Simulation summary

crystal & symmetry & system & functional & remark & result & experiment \\
\hline
Y2GaN3 & I4/mmm & - & PET-OMat-S (machine-learned potential) & - & lowest Γ-point phonon frequency excluding acoustic modes (imaginary reported as negative) -245.1 cm-1 & - \\
Y2Al3BN6 & #8 & - & PBEsol & - & computed Eg 2.03 eV & - \\
KO3Cl & #62 & - & PBE & - & volume 18.7 Å^3/atom & volume = 17.35 Å³/atom (296 K, diffraction) \\
Cd3HgTe4 & P-43m & - & PET-OMat-S+D3(BJ) (machine-learned potential) & - & volume 34.9 Å^3/atom & - \\
CdZnS2 & P3m1 & +0.75% uniaxial strain along [1-100] & PBE & - & directional harmonic mean hole mass ⟨1/mh*⟩⁻¹ 0.417 mₑ; elastic strain energy 0.170 meV/atom; applied uniaxial stress (σ > 0 for tension) 0.452 GPa & - \\
Al2BN3 & #186 & - & BLYP & - & average electron effective mass 0.37 mₑ & - \\
ZrGe2SiO8 & #1 & - & SevenNet-0 (machine-learned potential) & - & formation energy per atom -2.30 eV atom⁻¹ & - \\
Pd2CuAl & P-6m2 & at 4 GPa & PBEsol & - & volume 13.5 Å^3/atom & - \\
GeSi2O6 & C2 & - & PBEsol & - & shortest Si nearest-neighbour distance 1.632 Å; maximum distance from Si to its first-shell neighbors 1.642 Å & - \\
InGaSe3 & #194 & - & PBEsol & - & lowest Γ-point phonon frequency excluding acoustic modes (imaginary reported as negative) -118.5 cm-1 & - \\
MnCoNi2 & #47 & -2% uniaxial strain along [100] & SevenNet-l3i5 (machine-learned potential) & - & elastic strain energy 3.351 meV/atom; applied uniaxial stress (σ > 0 for tension) -4.974 GPa & - \\
CsKH6SnO6 & #146 & - & r2SCAN & - & volume 11.6 Å^3/atom & - \\
Ti2ZrMoSi4 & #6 & +3.6% uniaxial strain along [100] & PBE & - & lattice parameter a 5.242 Å; b-axis lattice constant 3.666 Å; length of lattice vector c 6.529 Å; calculated density 5.233 g/cm^3; average nearest-neighbor distance 2.516 Å; shortest Si nearest-neighbour distance 2.413 Å & - \\
chalcopyrite MgSiP2 & - & +1.5% biaxial strain in the (001) plane & PET-OMAD-S (machine-learned potential) & - & elastic strain energy 1.996 meV/atom; direction-averaged in-plane stress σip (positive for tension) 0.974 GPa & - \\
CdZnSnO4 & #51 & - & PBE & - & computed Eg^dir 0.474 eV & - \\
VSn4S9Se & #156 & - & PBE & doubtful: it includes the strain energy of another functional's geometry & formation energy per atom -0.36 eV atom⁻¹ & - \\
rock salt PbSe & - & - & PBE & - & lattice parameter a 6.213 Å; calculated density 7.927 g/cm^3; average nearest-neighbor distance 3.106 Å; shortest Se nearest-neighbour distance 3.106 Å; maximum distance from Se to its first-shell neighbors 3.106 Å & a = 6.124 Å (298 K), density = 8.15 g/cm³ (cubic) \\
ordered GeS0.5Te0.5 & #8 & -2.4% uniaxial strain along [100] & PBE & doubtful & lattice parameter a 7.350 Å & - \\
ordered SnS0.5Se0.5 & #8 & - & PBEsol & - & calculated density 5.876 g/cm^3; average nearest-neighbor distance 2.673 Å; lattice parameter a 8.573 Å; b-axis lattice constant 8.140 Å; length of lattice vector c 11.29 Å; lattice angle β of the conventional cell 90.20 degrees & - \\
ordered Cd0.5Zn0.5Te & #156 & - & LDA & - & computed Eg 0.77 eV & - \\
Cs2TiCl6 & Fm-3m & - & PBE & - & isotropic Poisson ratio (VRH) 0.287; longitudinal wave speed cL in a polycrystal 2.204 km s⁻¹; speed of sound (shear waves, polycrystal) 1.206 km s⁻¹; ΘD (elastic) 124.7 K & - \\
Sn7ZnS8 & #8 & - & HSE06@PBE & - & computed Eg 0.94 eV & - \\
AuPd2NiSi4 & Pm & - & r2SCAN & - & density of states N(E) averaged over approximately EF ± 0.4 eV 0.324 states/eV per atom & - \\
YNbO4 & #13 & +1.5% biaxial strain in the (010) plane & PET-OMat-S+D3(BJ) (machine-learned potential) & - & elastic strain energy 5.230 meV/atom; direction-averaged in-plane stress σip (positive for tension) 4.380 GPa & - \\